Computed values

crystal; symmetry; system; method; remark; atomic volume [A^3/atom]; experiment
Cd4GeO8Si; P2/m; -; MACE-MPA-0 (machine-learned potential); -; 11.7; -
FIrS; P3m1; -; r2SCAN+rVV10; -; 15.2; -
Cu3SiTe4; I-42m; -; PBEsol; -; 25.1; -
Mn6CN2; P-31m; at 10 GPa; LDA; doubtful: it relaxed to a cell whose proportions differ from the given one's by over 8%; 8.4; -
CuFeTa2; P4/mmm; -; HISS; -; 14.8; -
CSY2; R-3m; -; PET-MAD-S 1.6 (machine-learned potential); -; 19.1; -
Ge2Nb2TaV; Immm; -; HSE06; -; 16.1; -
Ba2IrO4; I4/mmm; (100) biaxial strain, ε = +1.6%; PET-MAD-S 1.6 (machine-learned potential); -; 15.6; -
ZrTiFe2Ir2Ga2; P-4m2; -; rMS-RPBEl; -; 14.0; -
AgNa2S6Tl3; C2/m; (001) biaxial strain, ε = +2.25%; PET-MAD-S 1.6 (machine-learned potential); -; 22.2; -
GeMg2O6Sn3; Cm; -; MACE-MPA-0 (machine-learned potential); -; 17.8; -
Ba2BiTaO6; Pmm2; -3% uniaxial strain along [010]; PBEsol; -; 17.3; -
CsLuO2; R-3m; -; MACE-MPA-0 (machine-learned potential); -; 17.9; -
HfPt8; I4/mmm; -; PBEsol; -; 15.3; -
AgCd3CuY3Zn; P-6; -; r²SCAN; -; 21.9; -
AuBaP; P-6m2; -; PET-OMat-S (machine-learned potential); -; 26.4; -
OPb; P6_3mc; -; LDA; -; 20.2; OPb (P4/nmm): volume 19.67 Å³/atom (182 K, diffraction)
Pd3ZrSSe4; P3m1; -; r2SCAN+rVV10; -; 19.5; -
FePS4; C2/m; -; r2SCAN+rVV10; -; 17.3; -
Cu2Al; C2/c; -; PBEsol; -; 12.4; -
B3Fe2Ni; R32; -; PBEsol; -; 8.2; -
Hg5S2Te4Zn; P3m1; -; PET-OMat-S (machine-learned potential); -; 32.3; -
Ag4GaIn; Cmcm; (100) biaxial strain, ε = -0.5%; HSE06; -; 18.3; -
C3H20N4S10; Fmm2; at a pressure of 0.5 GPa; r2SCAN+D3(BJ); -; 13.0; -